First-principles data

Within PET-MAD-S 1.6+D3(BJ) (machine-learned potential), tetragonal CdTeMoO6 (space group No. 113) ((001) plane strained biaxially by +1%) is found to have an E_strained − E_unstrained of 1.573 meV atom⁻¹ and an average in-plane stress (σxx + σyy)/2 (tensile > 0) of 1.791 GPa. A two-dimensional crystal of GeSb2Se4 was studied in DFT-LDA (remark: doubtful), where its CBM depth below vacuum equals 4.82 eV. paraelectric LiNbO3 (space group No. 167) was studied in GGA-PBE, where its calculated direct band gap equals 2.602 eV. In the lab, LiNbO3 (R3c) shows a smallest direct gap of 3.9 eV (single crystal, 298 K, direct transition). Within GGA-PBE, tetragonal RuNiAl2 (space group No. 123) ([001] axis strained uniaxially by +1.6%) is found to have a lowest zone-centre optic mode frequency (negative when imaginary) of 157.2 1/cm. Within r²SCAN, alpha-AgGaO2 is found to have a volume per atom of 12.0 Å^3/atom. Experimentally, AgGaO2 (Pna21) has a volume of 13.59 Å³/atom (293 K, diffraction). Within PET-OMat-S (machine-learned potential), rhombohedral RuCoNi2 (space group No. 166) is found to have a Voigt–Reuss–Hill shear modulus of 103.7 GPa, an E_Hill of 268.0 GPa, an elastic tensor component C11 of 387.8 GPa, an elastic tensor component C12 of 159.0 GPa, an elastic tensor component C13 of 116.0 GPa and an elastic tensor component C33 of 382.4 GPa. Within GGA-PBEsol, tetragonal BaMnPAs (space group No. 139) (at 2 gigapascals) is found to have a magnetic moment per atom of 0.00 μ_B/atom. tetragonal ZrO2 ((110) in-plane biaxial strain of -3.6%, no out-of-plane cell relaxation) was studied in revPBE (remark: doubtful), where its hole effective mass mh* harmonically averaged over directions equals 1.057 m_e. Within GGA-PBEsol, hexagonal MnTe (space group No. 194) is found to have a maximum site-projected spin moment of 3.777 μ_B. Experiment gives MnTe (P63/mmc) an ordered moment of 5 μB (NiAs type, for Mn). Within GGA-PBEsol, monoclinic ordered AgGa0.5Al0.5O2 (space group No. 12) (at 5 gigapascals) is found to have a lattice parameter a of 11.69 Å, a length of lattice vector b of 2.865 Å, a c of 5.026 Å, a theoretical density of 7.430 g/cc, a mean NN distance of 2.049 Å and a shortest bond length from O to its first coordination sphere of 1.911 Å. monoclinic ordered In0.75Ga0.25N (space group No. 8) ((001) in-plane biaxial strain of +2.4%, no out-of-plane cell relaxation) was studied in GGA-PBE, where its mean NN distance equals 2.106 Å, its shortest bond length from In to its first coordination sphere equals 2.158 Å and its longest In–X distance (X = first-shell neighbor) equals 2.254 Å. GaAlP2 (space group P3m1) (+1.6% uniaxial strain along [0001], other dimensions held) was studied in GGA-PBE, where its lowest zone-centre optic mode frequency (negative when imaginary) equals 94.30 1/cm. Within SevenNet-0 (machine-learned potential), tetragonal BaSrRuO4 (space group No. 107) is found to have a compression modulus of 99 GPa. Within PET-OMat-S (machine-learned potential), Ge2Bi2Te5 (space group Cm) (+1% biaxial strain in the (100) plane) is found to have an E_strained − E_unstrained of 1.522 meV atom⁻¹ and an average in-plane stress (σxx + σyy)/2 (tensile > 0) of 0.687 GPa. tetragonal Sn2GeC (space group No. 115) (at 6 gigapascals) was studied in GGA-PBE, where its volume strain εV equals -7.034 %. Within DFT-LDA, InGaO3 (space group I4/mcm) is found to have a calculated band gap of 0.51 eV. In experiments on InGaO3 (β-Ga2O3 type, C2/m), the band gap is 3.3 eV (approximate). Within GGA-PBE, monoclinic TaCr7Co4As12 (space group No. 6) is found to have a calculated Eg sampled on the k-grid (possibly larger than the full-zone gap, set to 0 when less than 0.1 eV) of 0.00 eV. Within PW91, trigonal Co3Cu4Al (space group No. 156) is found to have a magnetic moment per atom of 0.60 μ_B/atom. Within r²SCAN, cubic CaZrO3 (space group No. 221) (at 4.5 gigapascals) is found to have a volume per atom of 13.6 Å^3/atom. Experiment gives CaZrO3 (Pm-3m) at ambient pressure a volume of 12.99 Å³/atom (diffraction). cubic BAs was studied in r²SCAN+rVV10, where its Voigt–Reuss–Hill shear modulus equals 137.7 GPa, its E_Hill equals 312.9 GPa and its Hill-averaged Poisson ratio equals 0.136. Measurements on it find a shear modulus of 128 GPa (cubic), a Young's modulus of 388 GPa (cubic, single crystal) and a Poisson's ratio of 0.22 (cubic). PbSiGe2 (space group P3m1) was studied in PET-OMat-S (machine-learned potential), where its Voigt–Reuss–Hill shear modulus equals 26.53 GPa, its E_Hill equals 66.98 GPa, its elastic tensor component C11 equals 82.28 GPa, its elastic tensor component C12 equals 31.92 GPa, its elastic tensor component C13 equals 24.86 GPa and its elastic tensor component C33 equals 95.40 GPa. Within SevenNet-0 (machine-learned potential), monoclinic ordered Ge0.25Si0.75O2 (space group No. 5) is found to have a volume per atom of 15.4 Å^3/atom. PdAu7 (space group Cmmm) was studied in GGA-PBEsol, where its volume per atom equals 16.9 Å^3/atom. rhombohedral ordered Ba0.5Ca0.5F2 (space group No. 166) ((11-20) in-plane biaxial strain of +1.5%, no out-of-plane cell relaxation) was studied in GGA-PBE, where its electron effective mass equals 0.51 m_e.